Calculated properties

PBE+D3(BJ) gives ordered W<sub>0.5</sub>Mo<sub>0.5</sub>S<sub>2</sub> (No. 187) (+3% biaxial strain in the (0001) plane, other dimensions held) an E(ε) − E(0) of 26.56 meV per atom and a half-trace of the in-plane stress tensor (compression negative) of 7.910 GPa.

DFT (PBE) gives SbCrN (No. 129) a V/N of 17 Å3/atom.

GFN1-xTB (tight binding) gives ZrMoSe<sub>4</sub> (No. 187) (remark: doubtful: it relaxed to a cell whose proportions differ from the given one's by over 8%; without LO-TO splitting) a highest optical phonon frequency at Γ of 267 cm-1.

DFT (PBEsol) gives ordered In<sub>0.5</sub>Al<sub>0.5</sub>P<sub>0.5</sub>As<sub>0.5</sub> (No. 25) a V/N of 24 Å3/atom.

DFT (PBE) gives HfO2 (Pca21) a lattice parameter a of 5.268 Å, a lattice parameter b of 5.048 Å, a unit-cell edge length c of 5.079 Å, a ρ of 10.35 g cm⁻³, a ⟨d<sub>NN</sub>⟩ of 2.068 Å and a d<sub>min</sub>(Hf–first shell) of 2.039 Å. Experiment gives HfO2 (phase not stated) a density of 10.108 g/cm³ (X-ray diffraction).

MACE-MPA-0 (machine-learned potential) predicts that Ga<sub>2</sub>YLaO<sub>6</sub> (No. 155) (at 15 GPa) has a V/N of 11 Å3/atom.

DFT (PBEsol) gives AlFeMnAs (No. 4) (+2% uniaxial strain along [100], other dimensions held) a density of states within about 0.2 eV of the Fermi energy of 0.611 states/eV per atom, a degree of spin polarisation around E<sub>F</sub> of -59.24 %, a largest atomic spin magnetic moment of 1.948 Bohr magnetons, an E(ε) − E(0) of 4.249 meV per atom and a longitudinal stress in uniaxial tension (+) or compression (−) of 5.277 GPa.

rev-vdW-DF2 predicts that RuCr<sub>3</sub>As<sub>4</sub> (No. 10) (remark: doubtful: it includes the strain energy of another functional's geometry) has a formation enthalpy of -0.1 eV per atom.

HSEsol gives perovskite lanthanum scandium oxide (+1% biaxial strain in the (001) plane) a calculated bandgap energy of 5.8 eV. Experiment gives unstrained LaScO3 (Pnma) a band gap of 6.0 eV (onset of optical conductivity).

DFT (PBEsol) predicts that Mo<sub>3</sub>ZrCr<sub>4</sub>N<sub>8</sub> (No. 8) (-2.4% uniaxial strain along [010]) has a lattice parameter a of 22.16 Å, a lattice parameter b of 2.734 Å, a unit-cell edge length c of 4.888 Å, a ρ of 8.030 g cm⁻³, a ⟨d<sub>NN</sub>⟩ of 2.040 Å and a d<sub>min</sub>(Zr–first shell) of 2.182 Å.

DFT (r2SCAN) predicts that In<sub>3</sub>Te<sub>2</sub>S (No. 139) (at 3 GPa) has a V/N of 26 Å3/atom.

DFT (r2SCAN) predicts that 6H-ZnSe (P63mc) (+3% uniaxial strain along [1-100]) has a CBM effective mass of 0.13 m_0. When unstrained ZnSe (F-43m) is measured, the electron mass is 0.16 m_e (298 K, density-of-states).

DFT (r2SCAN) predicts that delta-molybdenum mononitride (No. 186) (+1.5% biaxial strain in the (0001) plane, other dimensions held) has a density of states within about 0.4 eV of the Fermi energy of 0.361 states/eV per atom, an E(ε) − E(0) of 9.957 meV per atom and a half-trace of the in-plane stress tensor (compression negative) of 10.35 GPa.

LAK predicts that ordered Ga<sub>0.75</sub>Al<sub>0.25</sub>Sb<sub>0.75</sub>As<sub>0.25</sub> (No. 160) has a calculated bandgap energy of 0.0 eV.

DFT (PBE) predicts that Ir<sub>2</sub>CoSi<sub>6</sub> (No. 71) has a ρ of 7.674 g cm⁻³, a ⟨d<sub>NN</sub>⟩ of 2.364 Å, a lattice parameter a of 3.901 Å, a lattice parameter b of 5.766 Å, a unit-cell edge length c of 11.77 Å and an average nearest-neighbor distance at the 8-coordinate Ir site of 2.480 Å.

WC predicts that caesium lead bromide (No. 140) (remark: doubtful: it includes the strain energy of another functional's geometry) has an energy per atom referenced to the Pnma structure of 6.19 meV per atom.